Computed values

| compound | space group | case | theory | calculated E_g [eV] | expt. |
|---|---|---|---|---|---|
| rock-salt LiBr | No. 225 | - | LDA | 5.14 | band gap 7.6 eV (rock salt, mostly low-temperature values) |
| hexagonal CuCNS | No. 186 | - | DD-r²SCANH | 4.11 | band gap 3.6 eV |
| trigonal In3BN2P2 | No. 156 | biaxially strained by -1.2% in the (0001) plane | HSE06 | 0.00 | - |
| tetragonal SrScS2 (strontium scandium sulfide) | No. 123 | - | HSE06 | 0.00 | - |